First-principles data

## Sc2GeO5 (space group C2/c), holes
HSE06 + spin-orbit coupling results
thermopower S with 1e+18 carriers/cm³ at 900 K: 781 uV/K
thermopower S with 1e+19 carriers/cm³ at 900 K: 583 uV/K
thermopower S with 1e+20 carriers/cm³ at 900 K: 384 uV/K
thermopower S with 1e+21 carriers/cm³ at 900 K: 183 uV/K

## Mn2SnS4 (space group Cmmm)
r²SCAN results
F_vib(50 K): 35 meV/atom
F_vib(100 K): 32 meV/atom
F_vib(200 K): 15 meV/atom
F_vib(298 K): -12 meV/atom
F_vib(600 K): -137 meV/atom
F_vib(1000 K): -362 meV/atom

## Sc₂RhCuGa₄ (space group Amm2, #38)
r²SCAN results
ħω_p: 3.9 eV
Fermi velocity vF (rms): 0.49 ×10⁶ m/s
Fermi-level density of states g(EF) summed over spin: 0.38 per eV per atom
total e–ph coupling constant: 0.35
transport EPC parameter: 0.38
λtr-weighted median phonon energy: 16 meV

## CdGa₄P₄S (space group R3m, #160), conduction-band electrons
r2SCAN + spin-orbit coupling results
thermopower S with 1e+18 carriers/cm³ at 600 K: -630 uV/K
thermopower S with 1e+19 carriers/cm³ at 600 K: -433 uV/K
thermopower S with 1e+20 carriers/cm³ at 600 K: -242 uV/K
thermopower S with 1e+21 carriers/cm³ at 600 K: -87 uV/K

## CaLaAl₃O₇ (space group Cmm2, #35)
r²SCAN results
ωLO,max: 947 cm^-1

## SiP2O7 (space group P63/m)
r²SCAN results
ν of the strongest IR band: 1144 cm^-1
maximum IR mode intensity: 3458 km/mol
total infrared absorption intensity: 9858 km/mol
ωLO,max: 1291 cm^-1

## CaZrF6 (space group Cmme)
r²SCAN results
remark: has imaginary modes
phonon ω_min (imaginary modes negative): -37 cm^-1
ω_max: 645 cm^-1
highest Γ-point LO phonon wavenumber: 645 cm^-1

## CuAlSnS₄ (space group Imma, #74)
r²SCAN results
r.m.s. amplitude of vibration of copper parallel to the a axis at 298 K: 0.110 Å
rms displacement of Cu along the b axis at 298 K: 0.107 Å
root-mean-square displacement of copper along the c axis at 298 K: 0.108 Å
r.m.s. amplitude of vibration of aluminum parallel to the a axis at 298 K: 0.084 Å
rms displacement of Al along the b axis at 298 K: 0.092 Å
root-mean-square displacement of aluminum along the c axis at 298 K: 0.087 Å

## GaSi₃C₃N (space group Pm, #6), T = 600 K
r²SCAN results
a-axis lattice thermal conductivity: 51 W/m-K
κph ∥ b: 72 W/m-K
c-axis phonon thermal conductivity kph: 52 W/m-K

## Zn2CrN3 (space group Cmc21), at 300 K
r²SCAN results
lattice thermal conductivity along the a axis within a single 100 nm grain: 8.0 W/m-K
single-grain lattice thermal conductivity κl (b axis, 100 nm grain): 8.6 W/m-K
grain-interior phonon thermal conductivity parallel to c at 100 nm grain size: 9.4 W/m-K

## Ca₄Hf₄O₁₁ (space group Pm, #6)
r²SCAN results
remark: signs depend on the cell's orientation
EO coefficient r31: 6.59 pm/V
EO coefficient r53: 5.15 pm/V
EO coefficient r11: 2.96 pm/V
EO coefficient r51: -2.20 pm/V
EO coefficient r13: -1.61 pm/V
EO coefficient r42: -1.39 pm/V

## YInF₆ (space group Fm3̄m, #225), conduction-band electrons
HSE06 + spin-orbit coupling results
thermopower S with 1e+18 carriers/cm³ at 300 K: -438 uV/K
thermopower S with 1e+19 carriers/cm³ at 300 K: -244 uV/K
thermopower S with 1e+20 carriers/cm³ at 300 K: -86 uV/K
thermopower S with 1e+21 carriers/cm³ at 300 K: -20 uV/K

## Fe₃Ir₄ (space group I4/mmm, #139)
GGA-PBEsol results
majority-spin plasma energy: 4.1 eV
majority-spin DOS at EF: 0.57 per eV per atom
EPC constant λ (majority spin): 0.66
majority-spin transport electron-phonon coupling constant: 0.69
spin-resolved plasma frequency (minority channel): 4.2 eV
minority-spin electronic density of states N_↓(EF): 0.70 per eV per atom

## wurtz-stannite Cu₂HgSiSe₄, conduction-band electrons
r2SCAN + spin-orbit coupling results
remark: The undoped crystal's own electrons and holes change the coefficient by 10 μV/K or more up to 10¹⁸ per cm³ at 600 K and up to 10¹⁹ at 900 K, and the second set's often at heavier doping and lower temperature too. Those values hang on the gap, and on giving electrons and holes the same relaxation time. r2SCAN usually makes a gap too narrow. HSE06 gives these bands a gap of 1.01 eV
largest ratio of power factor to scattering time at 300 K: 1.0 ×10¹⁰ W/(m K² s)
largest ratio of power factor to scattering time at 600 K: 3.8 ×10¹⁰ W/(m K² s)
largest ratio of power factor to scattering time at 900 K: 13 ×10¹⁰ W/(m K² s)

## CuBC₄N₄ (space group P4̄3m, #215), conduction-band electrons
HSE06 + spin-orbit coupling results
thermopower S with 1e+18 carriers/cm³ at 300 K: -773 uV/K
thermopower S with 1e+19 carriers/cm³ at 300 K: -575 uV/K
thermopower S with 1e+20 carriers/cm³ at 300 K: -377 uV/K
thermopower S with 1e+21 carriers/cm³ at 300 K: -185 uV/K

## YF₃ (space group P6₃/mmc, #194)
r²SCAN results
remark: has imaginary modes; without LO-TO splitting
top zone-centre optical mode: 492 cm^-1
expt.: YF3 (Pnma): highest zone-centre phonon = 514 cm⁻¹ (295 K, polarized Raman)